Simulation summary

Task: estimate the r2SCAN+rVV10 result for potassium thioantimonate (K3SbS4) (I-43m, No. 217).
Answer: atomic volume 28.0 Å³ per atom
Experimentally, K3SbS4 (Cmc21) has a volume of 29.12 Å³/atom (diffraction).

Task: estimate the r²SCAN result for calcium scandate (CaSc2O4) (Pnma, No. 62).
Answer: atomic volume 11.7 Å³ per atom
When it is measured, the volume is 12.20 Å³/atom (diffraction).